Computed values

When Ti2MnCo (space group P4/mmm, No. 123) is calculated with r2SCAN meta-GGA, the bulk resistivity times mean free path along the axis where the product is largest is 25.8 ×10⁻¹⁶ Ω m². We ran r2SCAN meta-GGA on Li3YBi2Se6 (space group C2/m) and found that its theoretical band gap E_g is 2.0 eV. When Sr3Co2O6 (space group C2, No. 5) is calculated with r2SCAN+U, the D(E_F) is 0.069 per eV per atom. We ran HSE06 hybrid DFT on CaNiP4O12 (space group C2/c) and found that its magnitude of the largest Ni magnetic moment within atomic spheres is 1.76 μ_B. We ran r2SCAN meta-GGA on Mg2CuAu3 (space group Cmmm, No. 65) and found that its theoretical band gap including spin-orbit coupling is 0.00 eV. When VMoRh (space group P4/nmm) is calculated with r2SCAN meta-GGA, the plasma frequency is 4.63 eV, the root mean square (RMS) electron velocity on the Fermi surface is 4.70 ×10⁵ m/s, the bulk resistivity × electron mean free path is 11.5 ×10⁻¹⁶ Ω m², the lowest Drude plasma frequency is 3.11 eV, the ω_p,max is 5.23 eV and the figure of merit ρλ along the optimal transport axis is 8.87 ×10⁻¹⁶ Ω m². When ScMg3Pt4 (space group Pmma, No. 51) is calculated with r2SCAN meta-GGA, the scandium 3d occupation number per atom is 1.9, the E_F-referenced center of mass of the occupied Sc 3d partial DOS is -3.10 eV, the platinum 5d occupation number per atom is 9.3 and the E_F-referenced center of mass of the occupied Pt 5d partial DOS is -3.43 eV. When CsNaPbS2 (space group C2/m) is calculated with r2SCAN+rVV10 shifted to the HSE06 gap, the long-wavelength refractive index is 2.18, the high-frequency dielectric constant is 4.77, the n at 589 nm is 2.36, the optical birefringence (λ → ∞) is 0.134, the birefringence at a wavelength of 589 nm is 0.218 and the photon energy hν at the 1 per micron onset of direct absorption is 2.68 eV. We ran r2SCAN meta-GGA on Hf6AlSn2 (space group P-62m, No. 189) and found that its second-order elastic constant C11 is 218 GPa, its second-order elastic constant C12 is 78.2 GPa, its second-order elastic constant C13 is 89.2 GPa, its second-order elastic constant C33 is 148 GPa and its second-order elastic constant C44 is 80.8 GPa. We ran r2SCAN meta-GGA on Ti4GaAsN2 (space group P-6m2, No. 187) and found that its D(E_F) is 0.44 per eV per atom. We ran r2SCAN meta-GGA on HfPd12Sn3 (space group P4/mmm, No. 123) and found that its mean atomic volume is 16 Å³ per atom. When Rb4Tl3AgBr8 (space group R-3m, No. 166) is calculated with r2SCAN+rVV10, the mean Bader charge on rubidium atoms is 0.83 e, the mean Bader charge on thallium atoms is 0.66 e, the mean Bader charge on silver atoms is 0.56 e and the mean Bader charge on bromine atoms is -0.73 e. When La2CuAg2 (space group Amm2, No. 38) is calculated with r2SCAN meta-GGA, the mean atomic volume is 25 Å³ per atom. When AgZr2(PO4)3 (space group R-3c, No. 167) is calculated with r2SCAN meta-GGA, the ⟨V_Bader⟩(Ag) is 22.7 Å³, the ⟨V_Bader⟩(Zr) is 10.0 Å³, the ⟨V_Bader⟩(P) is 2.8 Å³ and the ⟨V_Bader⟩(O) is 16.7 Å³. We ran r2SCAN meta-GGA on Sc4PdAg2Al (space group R-3m, No. 166) and found that its modulus of rigidity is 36.1 GPa, its elastic modulus is 96.0 GPa, its Poisson's ratio ν is 0.33, its theoretical density is 5.68 g/cc, its B is 93.8 GPa and its universal elastic anisotropy index is 0.98. We ran r2SCAN shifted to the HSE06 gap on LaMg2MnH8 (space group P-3m1) and found that its theoretical absorption onset energy minus bandgap is 0.69 eV, its photon energy hν at the 10 per micron onset of direct absorption is 2.97 eV, its α_direct at λ = 589 nm is 0.00 per μm and its limiting efficiency of a 0.5-micrometre-thick solar cell based on the direct absorption spectrum is 6.1 %. We ran HSE06 hybrid DFT on Y2As4O9 (space group P-1, No. 2) and found that its theoretical band gap E_g is 4.4 eV. We ran r2SCAN+U on CaMoO3 (space group P2_1/c, No. 14) and found that its hole eff. mass (c direction) is 2.1 m0 and its m*_h,b is 4.0 m0. We ran r2SCAN meta-GGA on NaCe3GeS7 (space group P6_3, No. 173) and found that its cerium 5d occupation number per atom is 1.7, its cerium 4f occupation number per atom is 1.2, its occupied Ce 4f band centre relative to the VBM is -0.25 eV, its germanium 4s occupation number per atom is 1.2, its occupied Ge 4s band centre relative to the VBM is -10.92 eV and its germanium 4p occupation number per atom is 2.1. When Hf2Pd2InBi (space group I-42d, No. 122) is calculated with r2SCAN meta-GGA, the electron band mass is 0.53 m0. We ran r2SCAN meta-GGA on Mg12Zn6Ga (space group R-3, No. 148) and found that its interband contribution to ε_2 at 0.5 eV is 202, its interband contribution to ε_2 at 0.75 eV is 120, its interband contribution to ε_2 at 1 eV is 70, its interband contribution to ε_2 at 1.25 eV is 50, its interband contribution to ε_2 at 1.5 eV is 39 and its interband contribution to ε_2 at 2 eV is 16. We ran HSE06 hybrid DFT on Hg2(HF2)F3 (space group Cmcm, No. 63) and found that its theoretical band gap E_g is 2.8 eV. We ran r2SCAN+rVV10 on C5H5NO5S (space group P212121) and found that its mean atomic volume is 10 Å³ per atom. In the lab, it shows a volume of 10.53 Å³/atom (293 K, diffraction). When Ba2Ir4GaGe4 (space group Cmcm, No. 63) is calculated with r2SCAN meta-GGA, the ⟨V_Bader⟩(Ba) is 25.1 Å³, the ⟨V_Bader⟩(Ir) is 22.7 Å³, the ⟨V_Bader⟩(Ga) is 16.7 Å³ and the ⟨V_Bader⟩(Ge) is 17.0 Å³.